Task: estimate the PBE result for cubic perovskite YAlO$_3$.
Answer: frequency of the lowest Γ-point optical mode (negative values denote imaginary frequencies) -93.39 cm-1 and direction-averaged optical dielectric constant 4.658
As measured, YAlO3 (orthorhombic distorted perovskite (Pbnm), Pnma) has an electronic permittivity of 3.7 (single crystal, along c, 300 K, spectroscopic ellipsometry).